Computed values

formula; symmetry; system; method; remark; result; lab value
ZnCN2; R-3m; -; PET-OMAD-S (machine-learned potential); -; "shear modulus (Hill average) 28.19 GPa; Young's modulus (Hill average) 78.31 GPa; elastic constant C11 149.0 GPa; elastic constant C12 68.32 GPa; elastic constant C13 83.25 GPa; elastic constant C33 390.2 GPa"; -
Nb2Co2SiGe; Pmc21; 4 + 4 superlattice; r2SCAN meta-GGA; -; mean distance from Si to its 9 nearest neighbours 2.492 Å; -
Zr8Co2IrPt; P4212; 2/2 superlattice; DFT (PBEsol); -; formation energy -0.49 eV/atom; -
CuAgAlFeS4; P2; 2/2 superlattice; HSE06 hybrid DFT; not the ground state; net magnetic moment 0.62 μB/atom; -
CuInSeS; Pm; 2/2 superlattice; HSE06 hybrid DFT; -; formation energy -0.61 eV/atom; -
PdCuSe4; P2/m; -; HSE06 hybrid DFT; -; calculated band gap 0.00 eV; -
rock-salt CdO; -; -; HSE06+D3(BJ); -; calculated band gap 0.89 eV; band gap = 0.84 eV (100 K, thermoreflectance)
TaV2 Laves phase; Fd-3m; -; PBEsol+DMFT; -; "largest lasting moment of a d shell in the paramagnet 0.208 μB; largest instantaneous moment of a d shell 1.858 μB; mass enhancement of the quasiparticles 1.155"; -
TiRhCu2Ni2; P-4m2; 2/2 superlattice; WC; doubtful: the average over energy may be far from the value at the Fermi level itself, and can even change the other way; density of states within about 0.4 eV of the Fermi level 0.904 states/eV per atom; -
Ti3Ag; Pm-3n; -; HSE06 hybrid DFT; doubtful: it includes the strain energy of another functional's geometry; formation energy 0.08 eV/atom; -
TaRuGe; Pnma; -; HSE06 hybrid DFT; -; volume 15.2 Å³/atom; -
rock-salt InSe; Fm-3m; -; DFT-LDA; -; bulk modulus 65 GPa; bulk modulus = 51.2 GPa (rock-salt, high-pressure phase, extrapolated to zero pressure, powder XRD)